Simulation summary

Cu3Al in #194 by EAM (force field) → mean atomic volume 11.6 Å³/atom
Sr3Ag2In9 in C2/m, neutral In-on-Sr antisite (17-fold site), 28-atom cell by EV93 → D(E) averaged from about 0.4 eV below to about 0.4 eV above EF 0.328 states/eV per atom
BeNaAgSiSe4 in #82 by WC (remark: doubtful: it includes the strain energy of another functional's geometry) → ΔEf -0.57 eV per atom
ruthenium, neutral H interstitial defect, 36-atom host supercell by GGA-PBEsol → D(E) averaged from about 0.4 eV below to about 0.4 eV above EF 0.747 states/eV per atom
ZrTiNbN3 in #15 by r2SCAN meta-GGA → lattice parameter a 5.397 Å, lattice parameter b 9.421 Å, unit-cell parameter c 5.395 Å
Hf5C4N(110) surface in #87, 10.3 Å thick by r2SCAN meta-GGA → average nearest-neighbor distance ⟨dNN⟩ 2.187 Å, slab thickness d between the centres of the outermost atoms 9.159 Å, shortest interatomic distance 2.087 Å
Sr4Mg3 in Cmmm, Cd substituting for Mg, 1 in 12 by HISS → D(E) averaged from about 0.4 eV below to about 0.4 eV above EF 0.864 states/eV per atom
Cd3Hg2SeTe4 in R3m, (11-20) surface, 6.8 Å film by PBEsol+D3(BJ) → VBM depth below vacuum 5.23 eV
Ac2CoCuO6 in #12, neutral vacancy on the Cu sublattice, 40-atom host supercell by GGA-PBEsol (remark: doubtful) → total magnetic moment per cell 6.658 μB
YAgS2 in C2/m, (110) surface, 11.5 Å film by HISS+SOC → calculated E_gap 3.70 eV
barium triselenide(001) surface in #63, 14.6 Å thick by HSE06 hybrid DFT → calculated smallest direct gap 1.380 eV [observed: bulk BaSe3 (P-421m): smallest direct gap = 1.7 eV (powder, optical absorption edge)]
Pb2SnSSe2(11-20) surface in #164, 4.2 Å thick by SG4 (remark: doubtful: it includes the strain energy of another functional's geometry) → surface formation energy 0.23 J/m^2